| formula | space group | case | method | remark | result | experiment |
|---|---|---|---|---|---|---|
| cubic CaTiO3 | Pm-3m, #221 | - | AM05 | without LO-TO splitting | highest-frequency Γ mode without LO–TO splitting 577 cm-1 | - |
| defect pyrochlore AgTaO3 | - | - | PET-MAD-S 1.6+D3(BJ) (machine-learned potential) | - | Voigt–Reuss–Hill shear modulus 62.61 GPa; E_Hill 161.6 GPa; C11 198.2 GPa; C12 94.06 GPa; C44 70.81 GPa; ν_VRH 0.291 | - |
| YIn3 | Pm-3m, #221 | 10 GPa | GGA-PBE | - | computed VBM–CBM gap 0.00 eV | YIn3 (L1_2, Pm-3m) at ambient pressure: band gap = 0 eV (a metal, no gap) |
| HfPtS2Se2 | C2/m | - | GGA-PBE | doubtful: it includes the strain energy of another functional's geometry | formation energy per atom -0.88 eV per atom | - |
| Ag2Bi2PNCl2 | R3m, #160 | 1.5 GPa | rVV10 | - | computed VBM–CBM gap 0.00 eV | - |
| α-WB | I41/amd | -3% uniaxial strain along [110], other dimensions held | r²SCAN | - | mean NN distance 2.061 Å; min. B–1NN distance 1.864 Å; maximum first-shell B–neighbour separation r_max 1.864 Å | - |
| Al3AsSb2 | Imm2, #44 | - | HSE06@PBE | - | computed VBM–CBM gap 1.59 eV | - |
| YSc4GaN6 | P4mm, #99 | - | PET-OMat-S (machine-learned potential) | - | formation energy per atom -1.55 eV per atom | - |
| Fe7Co4Ni3 | P4/mmm | -2.25% uniaxial strain along [001] | GGA-PBEsol | - | volume per atom 11.0 Å3/atom | - |
| stannite Cu2MnSnS4 | I-42m, #121 | +0.75% isotropic strain within the (001) plane | GGA-PBEsol | - | unit cell dimension a 5.468 Å; c-axis lattice parameter 10.59 Å; volumetric mass density 4.498 g/cc; mean NN distance 2.315 Å; min. S–1NN distance 2.285 Å; maximum first-shell S–neighbour separation r_max 2.457 Å | unstrained Cu2MnSnS4 (I-42m): a = 5.548, c = 10.844 Å (single crystal, 293 K, single-crystal X-ray diffraction); unstrained Cu2MnSnS4 (tetragonal, I-42m): density = 4.32 g/cm³ (X-ray density) |
| Pb2ZrTiO6 | R3m, #160 | - | GGA-PBEsol | - | formation energy per atom -2.45 eV per atom | - |
| Pb2ZrHfO6 | R3m, #160 | -0.8% strain applied along the [0001] axis | r²SCAN | - | orientationally averaged effective hole mass (harmonic average) 0.826 m_e; strain energy 0.545 meV per atom; axial stress under uniaxial loading (tensile positive) -1.305 GPa | - |
| B2 MnPd | Pm-3m | - | SevenNet-l3i5 (machine-learned potential) | not the ground state | volume per atom 15.3 Å3/atom | volume = 15.63 Å³/atom (diffraction) |
| Sc2InAl2N5 | Immm, #71 | +3% strain along [100], no Poisson relaxation | PET-OMat-S (machine-learned potential) | - | strain energy 12.53 meV per atom; axial stress under uniaxial loading (tensile positive) 12.02 GPa | - |
| Ni2VTeO6 | R3 | - | PBE+U | - | magnetic moment 0.10 μB per atom | - |
| WNbCo6 | P4/mmm | - | revTPSS | - | density of states within about 0.2 eV of the Fermi energy 0.903 states/eV per atom | - |
| KLaTi2O6 | P4/mmm, #123 | - | SCAN | doubtful: it includes the strain energy of another functional's geometry | relative energy E_rel (reference: Amm2 ordering) 18.43 meV per atom | - |
| Mo3NbS8 | P-6m2, #187 | - | LDA | - | volume per atom 17.2 Å3/atom | - |
| beta-Si3N4 | - | +1% biaxial strain in (10-10), no Poisson relaxation | GFN1-xTB (tight binding) | - | orientationally averaged effective hole mass (harmonic average) 1.691 m_e; strain energy 3.197 meV per atom; avg. in-plane stress (+ = tension) 4.432 GPa | - |
| PtNiSi4 | R-3m, #166 | - | PET-OMat-S (machine-learned potential) | - | bulk modulus 136 GPa | - |
| BaPbSn2S6 | P4/mmm | - | LAK | doubtful | density of states within about 0.2 eV of the Fermi energy 0.273 states/eV per atom | - |
| Cd3Zn5 | Pmm2 | - | revPBE+D3 | - | density of states within about 0.2 eV of the Fermi energy 0.264 states/eV per atom | - |
| SnPb7 | Pmm2, #25 | - | MACE-MPA-0 (machine-learned potential) | - | Voigt–Reuss–Hill shear modulus 3.05 GPa; E_Hill 8.81 GPa | - |
| CoPt2Ni | P3m1, #156 | -3% isotropic strain within the (0001) plane | GGA-PBEsol | - | density of states within about 0.2 eV of the Fermi energy 1.163 states/eV per atom; average v_F 3.350 10⁵ m/s; spin polarization near the Fermi level -66.55 %; largest local spin magnetic moment μ_spin 1.893 Bohr magnetons; strain energy 41.61 meV per atom; avg. in-plane stress (+ = tension) -18.56 GPa | - |
| WSSe | R3m | - | PBE+D3(BJ) | - | Voigt–Reuss–Hill shear modulus 47.24 GPa; E_Hill 113.2 GPa; C11 228.4 GPa; C12 45.63 GPa; C13 16.40 GPa | - |
| Zr3AlC2 | P6_3/mmc, #194 | using the Ta3AlC2 cell parameters | GGA-PBE | - | computed VBM–CBM gap 0.00 eV | - |
| GeSi2 | P3m1, #156 | -3% strain along [0001], no Poisson relaxation | GGA-PBEsol | without LO-TO splitting | highest-frequency Γ mode without LO–TO splitting 500 cm-1 | - |
| TaNb3P4 | Pmm2, #25 | -1.2% isotropic strain within the (010) plane | r²SCAN | doubtful: the k-mesh, or the interpolation on it, may be too coarse | density of states within about 0.2 eV of the Fermi energy 0.103 states/eV per atom | - |
| Mg3ZnO4 | R-3m, #166 | -1% strain applied along the [11-20] axis | PBE+D3(BJ) | - | computed minimum direct band gap 3.345 eV | - |
| HfGeSi | F222 | - | GGA-PBEsol | - | volume per atom 16.5 Å3/atom | - |
| Se | P3_121, #152 | - | PBE+D3 | - | volume per atom 26.6 Å3/atom | volume = 27.26 Å³/atom (diffraction) |
| ScNbO4 | Cmmm, #65 | - | GGA-PBEsol | - | orientationally averaged effective hole mass (harmonic average) 2.208 m_e | - |